Calculated properties

## zinc-blende boron phosphide
G0W0@r2SCAN results
computed band gap by G0W0: 2.14 eV
measured: band gap = 2.0 eV (300 K)